Simulation summary

## AgScGe [P31m]
DFT (r2SCAN) results
density of states N(E) averaged over approximately EF ± 0.4 eV: 0.206 states/eV per atom

## AuAgK4Sb2 [C2/m], neutral gold-on-silver antisite, 32 atoms per supercell, pure elements as reference
MACE-MPA-0 (machine-learned potential) results
defect formation energy: -0.41 eV

## Al3P2As [C222], neutral arsenic-on-aluminum antisite (next to 2 As and 2 P), 24 atoms/cell
DFT (PBEsol) results
mean outward relaxation of the nearest neighbours around the defect: 0.107 Å
maximum displacement of a host atom from its unrelaxed position: 0.138 Å

## ordered GaTe0.5Se0.5 [R3m], nanosheet, 2 layers thick
MACE-MPA-0+D3(BJ) (machine-learned potential) results
cleaving energy: 0.37 J/m2

## YInSc5N7 [Cm]
PET-MAD-S 1.6+D3(BJ) (machine-learned potential) results
atomic volume: 11.8 A^3/atom

## Mg4AlSb [R-3m], neutral Mg interstitial, 24-atom cell, from the pure elements
DFT (PBEsol) results
defect formation energy: 0.42 eV

## zinc-blende CdSe [F-43m]
PET-OMat-S+D3(BJ) (machine-learned potential) results
atomic volume: 28.7 A^3/atom
measured: CdSe (P63mc): volume 28.05 Å³/atom (diffraction)

## α-lithium aluminum hexahydride, substitutional silicon impurity at the aluminum site (site 2 of 2), 1 out of 4
DFT (r2SCAN) results
theoretical maximum bandgap in the neighbourhood of the Fermi energy: 3.377 eV
theoretical electronic gap between occupied and empty levels: 0.000 eV

## Mo2WSi6 [C222]
DFT (LDA) results
theoretical band gap: 0.00 eV

## CdTe (cadmium telluride), (1 1 0)-oriented surface, slab thickness = 7.0 Å
DFT (PBE) results
IP: 5.28 eV
measured: ionisation energy 5.78 eV ((110) face)

## W4Ti(1 1 0) [C2/m], slab thickness = 8.4 Å
PW91 results
vacuum work function: 3.95 eV

## Si3CGe2 [Cm], B substituting for C (site 1 of 2), 1 in 6
optB88-vdW results
remark: doubtful: it includes the strain energy of another functional's geometry
ΔE_sub: -1.12 eV

## MoN [P3m1], C substituting for N, 1 in 18
DFT (PBE) results
density of states N(E) averaged over approximately EF ± 0.4 eV: 0.544 states/eV per atom

## NbZrC2(11-20) [R-3m], slab thickness = 9.7 Å
DFT (PBE) results
E_surf: 3.12 J/m2

## SnGeS2Se2 [Pm]
r²SCAN+rVV10 results
theoretical band gap: 0.49 eV

## WC-type tantalum carbide, substitutional molybdenum impurity at the tantalum site, 1 out of 18
DFT (LDA) results
cell parameter a: 2.996 Å
lattice constant c: 2.840 Å
mean distance between the dopant and its 6 nearest neighbours: 2.215 Å
lattice volume change on a per-atom basis: -0.530 %

## MgAl2O4 (magnesium aluminate) [Imma], substitutional silicon impurity at the aluminum site (6-fold site), 1 out of 8
DFT (r2SCAN) results
remark: doubtful: the cell isn't fully relaxed
ΔE_sub: 4.96 eV

## ZnCdO2 [P4/mmm]
DFT (PBE) results
density of states N(E) averaged over approximately EF ± 0.4 eV: 0.043 states/eV per atom
arithmetic mean of the Voigt and Reuss shear moduli: 49.62 GPa
Young's modulus (Voigt–Reuss–Hill average): 133.2 GPa
enthalpy of mixing ΔH_mix from the Fm-3m end members CdO and ZnO: 101.7 meV per atom
Poisson's ratio (Hill): 0.343
polycrystalline longitudinal elastic wave velocity vl: 5.375 km s⁻¹

## GeSiN2O [Cc], substitutional hydrogen impurity at the oxygen site, 1 out of 6
DFT (PBEsol) results
total spin magnetic moment of the cell: 1 μB
maximum site-projected spin moment: 0.186 μB

## Pb2ZrTiO6 (PZT 50/50) [Fm-3m]
DFT (r2SCAN) results
theoretical band gap: 2.75 eV

## SnPb(0 0 1) [Pmma], slab thickness = 13.4 Å
DFT (PBEsol) results
density of states N(E) averaged over approximately EF ± 0.2 eV: 0.712 states/eV per atom

## Ga7AlC2O8 [P1]
DFT (PBEsol) results
formation energy: -1.52 eV per atom

## eta2-AlCu [C2/m], (100) surface, 6.0 Å film
DFT (PBE) results
remark: doubtful
density of states N(E) averaged over approximately EF ± 0.2 eV: 0.355 states/eV per atom

## B2 ScMg, neutral scandium-on-magnesium antisite, supercell size: 32 atoms, chemical potential limit: Mg-rich
DFT (r2SCAN) results
defect formation energy: 0.64 eV

## Co3Fe, (001)-cut slab, film thickness ~8 Å, {111}-oriented with respect to the parent cubic axes, Mn in place of the outermost Fe
vdW-DF-cx results
vacuum work function: 4.82 eV

## NbTiSi4(0 1 0) [Amm2], slab thickness = 3.5 Å
DFT (PBEsol) results
E_surf: 2.26 J/m2

## Ge3SnSi2N8 [Pm]
DFT (r2SCAN) results
effective mass of electrons: 0.31 mₑ

## TiCoSi [Pnma], (001) surface, 6.9 Å film
DFT (PBE) results
vacuum work function: 3.82 eV

## ZrHf2C3 [Immm]
DFT (LDA) results
density of states N(E) averaged over approximately EF ± 0.2 eV: 0.143 states/eV per atom

## alpha-diniobium carbide(1 0 0) [Pnma], slab thickness = 10.9 Å
DFT (PBEsol) results
E_surf: 3.42 J/m2

## ordered PbSe0.75S0.25 [Pm-3m]
DFT (PBE) results
atomic volume: 29.3 A^3/atom

## Ga3TiO6 [R3]
MACE-MPA-0 (machine-learned potential) results
formation energy: -2.22 eV per atom